DFT results

cubic perovskite cesium lead chloride, +1% uniaxial strain along [110] / WC / theoretical bandgap energy: 1.9 eV
InAlP$_2$ [P3m1, No. 156], on the lattice of InAlAs2 / evGW0@r2SCAN / theoretical bandgap energy: 1.9 eV [experiment: Al0.5In0.5P (alloy, F-43m): smallest direct gap 2.69 eV (film, 5 K)]
HfZrPd$_{12}$In$_2$ [I4/mmm, No. 139] / DFT-r2SCAN / theoretical bandgap energy: 0.0 eV
In$_3$TiCu$_2$O$_6$ [C2/m, No. 12] / WC / theoretical bandgap energy: 0.0 eV
Fe$_2$PtNi$_5$ [Cmmm, No. 65], +0.5% biaxial strain in the (001) plane / DFT-PBEsol / theoretical bandgap energy: 0.0 eV
2H-YCuO$_2$ [P6$_3$/mmc, No. 194], -3% biaxial strain in the (0001) plane / GW (G0W0@r2SCAN) / theoretical bandgap energy: 3.6 eV [experiment: unstrained YCuO2 (phase not stated): optical gap 3.5 eV]
PTlF$_6$ [R$\bar{3}$, No. 148] / ωB97X / theoretical bandgap energy: 11.8 eV
C$_2$H$_9$N$_4$O$_4$As [Cc, No. 9], at 0.5 GPa / HSE06+D3(BJ) / theoretical bandgap energy: 6.5 eV